Q: What does r2SCAN give for CoAl2 (Fm-3m) (elements: metals)?
A: The lowest formation energy of an AB + BA antisite defect pair is 1.81 eV.

Q: What does r2SCAN give for a neutral Fe-site vacancy (V_Fe) in MnFe4NiAl4 (R3m) (Fe-rich conditions)?
A: The energy of formation is 0.02 eV.

Q: What does r2SCAN give for L12 MgAg3?
A: The mean atomic volume is 17.5 Å^3/atom.
When MgAg3 (Pm-3m) is measured, the volume is 17.34 Å³/atom (diffraction).

Q: What does HSE06 give for Pb2Bi2Cu2O4TeSe (P4/nmm)?
A: The calculated smallest direct gap is 0.88 eV.

Q: What does the study of a defect (r2SCAN, against HSE06's band edges, with one trapped carrier's self-interaction removed) give for a H interstitial (H_i) in Ba3Sr9Bi4Br12 (R-3m)?
A: The defect formation enthalpy at mid-gap EF under the growth conditions most favourable to the defect is 1.06 eV.

Q: What does r2SCAN give for Hf15Re9Ir8 (F-43m)?
A: The largest atom-resolved magnetic moment is 0.65 Bohr magnetons, the saturation magnetisation μ_0M_s is 0.03 T, the magnitude of the spin polarization at the Fermi level is 17 % and the energy gain of the FM state over the most stable alternative spin configuration is 26 meV per magnetic atom.

Q: What does r2SCAN+rVV10 give for ZnGaGeAs3 (C222_1)?
A: The ionisation energy of a hydrogen-like donor is 3.1 meV, the effective Bohr radius of a hydrogenic donor is 160.5 Å and the static relative permittivity εr screening a point charge is 14.5.

Q: What does r2SCAN give for MoTe2O7 (P2_1/c)?
A: The mean atomic volume is 15.5 Å^3/atom.
Experimentally, it has a volume of 14.51 Å³/atom (diffraction).

Q: What does r2SCAN+rVV10 give for the MgIn2SnN4(210) surface (Pmn2_1)?
A: The surface energy σ is 1.77 J/m^2.

Task: estimate the r2SCAN result for NiPd2 (P-3m1).
Answer: mean atomic volume 13.8 Å^3/atom

Task: estimate the r2SCAN+rVV10 result for Hg3Te2Cl2 (I213).
Answer: shear modulus G 9 GPa and Young's modulus of elasticity 24 GPa

Task: estimate the r2SCAN+rVV10 result for Ce4Si3 (I-43d).
Answer: shear modulus G 34 GPa and Young's modulus of elasticity 82 GPa